{"compound": "AlBAs2", "space_group": "P-4m2", "system": "at 4 GPa", "method": "GGA-PBE", "atomic volume [Å³/atom]": 18}
{"compound": "gallium antimonide", "system": "uniaxially strained by +2% along [001]", "method": "r2SCAN+rVV10", "strain energy [meV atom⁻¹]": 2.160, "applied uniaxial stress (σ > 0 for tension) [GPa]": 1.288}
{"compound": "sodium azide", "space_group": "#166", "method": "r2SCAN meta-GGA", "atomic volume [Å³/atom]": 14}
{"compound": "Li", "space_group": "Im-3m", "system": "-2.25% biaxial strain in the (111) plane, other dimensions held", "method": "r2SCAN meta-GGA", "average DOS within approximately ±0.2 eV of the Fermi level [states/eV per atom]": 0.434, "average electron speed at the Fermi level [10⁵ m/s]": 9.254, "isotropically averaged Drude plasma energy [eV]": 7.066, "intraband plasma frequency ωp (E ∥ ab) [eV]": 7.098, "Drude plasma frequency for light polarized along c [eV]": 7.004, "bulk resistivity × MFP, directional mean [10⁻¹⁶ Ω m²]": 9.369, "observed": "unstrained Li (Im-3m): plasma energy = 6.4 eV (Drude fit to optical data)"}
{"compound": "β-tin", "system": "(001) in-plane biaxial strain of +3%", "method": "GGA-PBEsol", "unit cell dimension a [Å]": 6.000, "lattice constant c [Å]": 3.111, "D_calc [g/cm^3]": 7.040, "nearest-neighbor distance averaged over all atoms [Å]": 3.099, "minimum distance from Sn to its nearest neighbors [Å]": 3.099, "distance from tin to the furthest atom in its first coordination sphere [Å]": 3.111, "observed": "unstrained Sn (white tin (β, body-centred tetragonal), I41/amd): density = 7.3 g/cm³; unstrained Sn (white tin, I41/amd): a = 5.82, c = 3.17 Å (298 K)"}
{"compound": "La2Se2S", "space_group": "P-3m1", "method": "SevenNet-l3i5 (machine-learned potential)", "remark": "doubtful: it relaxed to a cell whose proportions differ from the given one's by over 8%", "bulk modulus B [GPa]": 59}
{"compound": "rock-salt scandium antimonide", "method": "PET-OMAD-S (machine-learned potential)", "bulk modulus B [GPa]": 68, "observed": "bulk modulus = 58 GPa (powder, synchrotron X-ray diffraction under pressure)"}
{"compound": "LaIn₃", "space_group": "#221", "method": "GGA-PBEsol", "atomic volume [Å³/atom]": 26}
{"compound": "Heusler TiPd₂Al", "method": "PET-OMAD-S (machine-learned potential)", "formation enthalpy [eV/atom]": -0.8}
{"compound": "silicon carbide", "space_group": "#187", "method": "GFN1-xTB (tight binding)", "remark": "without LO-TO splitting", "highest optical phonon frequency at Γ [1/cm]": 891, "observed": "SiC (3-layer polytype, F-43m): highest zone-centre phonon = 795 cm⁻¹ (Raman)"}
{"compound": "gamma-TiAl", "space_group": "P4/mmm", "system": "+3% biaxial strain in the (001) plane", "method": "GGA-PBEsol", "average DOS within approximately ±0.2 eV of the Fermi level [states/eV per atom]": 0.925, "average electron speed at the Fermi level [10⁵ m/s]": 3.626, "isotropically averaged Drude plasma energy [eV]": 4.760, "intraband plasma frequency ωp (E ∥ ab) [eV]": 4.961, "Drude plasma frequency for light polarized along c [eV]": 4.329, "bulk resistivity × MFP, directional mean [10⁻¹⁶ Ω m²]": 8.886}
{"compound": "ScInN₂", "space_group": "#115", "system": "(001) in-plane biaxial strain of +1%", "method": "DFT-LDA", "atomic volume [Å³/atom]": 15}
{"compound": "barium antimonate", "space_group": "#162", "method": "GGA-PBEsol", "remark": "without LO-TO splitting", "highest optical phonon frequency at Γ [1/cm]": 643}
{"compound": "ε-ZrH2", "space_group": "I4/mmm", "method": "DFT-LDA", "average DOS within approximately ±0.2 eV of the Fermi level [states/eV per atom]": 0.195, "average electron speed at the Fermi level [10⁵ m/s]": 4.522, "isotropically averaged Drude plasma energy [eV]": 3.746, "intraband plasma frequency ωp (E ∥ ab) [eV]": 3.678, "Drude plasma frequency for light polarized along c [eV]": 3.878, "bulk resistivity × MFP, directional mean [10⁻¹⁶ Ω m²]": 19.15}
{"compound": "BaAgSF", "space_group": "#129", "method": "LDA+U", "atomic volume [Å³/atom]": 20}
{"compound": "hexagonal niobium diboride", "system": "P = 2 GPa", "method": "GGA-PBEsol", "average DOS within approximately ±0.2 eV of the Fermi level [states/eV per atom]": 0.333, "average electron speed at the Fermi level [10⁵ m/s]": 8.345, "isotropic shear modulus μ (Hill approximation) [GPa]": 224.4, "VRH Young's modulus [GPa]": 542.7, "c11 [GPa]": 632.5, "c12 [GPa]": 128.2, "observed": "NbB2 (P6/mmm) at ambient pressure: Young's modulus = 637.43 GPa (293 K)"}